DFT results

Calculations on Fe6CuNi (P4/mmm) with DFT (PBE) yield a net magnetic moment μ of 2.0 μB per atom.

Calculations on ordered Ga0.5Al0.5Sb (Pmc2_1) with MACE-MPA-0 (machine-learned potential) yield a V/N of 30 Å3/atom.

With revPBE, we obtain for CsLiSO (P3m1) (remark: doubtful: it includes the strain energy of another functional's geometry) a ΔEf of -0.8 eV atom⁻¹.

With HSE06 hybrid DFT, we obtain for an isolated sheet of Se6Sn2Ti (+3% uniaxial strain along a shortest lattice vector, other dimensions held) an electron affinity of 5.6 eV.

Calculations on NaTl-type InNa with PET-OMat-S (machine-learned potential) yield a lowest zone-centre optic mode frequency (negative when imaginary) of 75.94 1/cm.

Calculations on zircon-type yttrium orthoarsenate (-0.8% uniaxial strain along [100]) with DFT-LDA yield a computed band gap of 3.6 eV.

Calculations on Cs4Cu6Te5 (P31m) with DFT (PBE) yield a V/N of 41 Å3/atom.

Calculations on HAlO2 (Cmc21) (+1.6% biaxial strain in the (010) plane) with DFT-LDA yield a V/N of 8 Å3/atom. In the lab, unstrained HAlO2 (Cmc21) shows a volume of 8.16 Å³/atom (diffraction).

Calculations on Ti2NbVO8 (Immm) (-0.8% biaxial strain in the (010) plane) with PBE+rVV10L yield a density of states within about 0.4 eV of the Fermi energy of 0.351 states/eV per atom, a spin polarization P close to the Fermi level of 74.03 % and a maximum atom-resolved spin moment of 1.477 μ_B.

With DFT (PBE), we obtain for HfSi3C2Ge2 (P3m1) a density of states within about 0.2 eV of the Fermi energy of 0.275 states/eV per atom.

With DFT-LDA, we obtain for AsPdPtSb (P3m1) a computed band gap of 0.0 eV.

Calculations on BaMnSb2 (I4/mmm) (-0.5% biaxial strain in the (001) plane) with PET-OMat-S (machine-learned potential) yield a V/N of 30 Å3/atom. Experiment gives unstrained BaMnSb2 (I4/mmm) a volume of 31.22 Å³/atom (diffraction).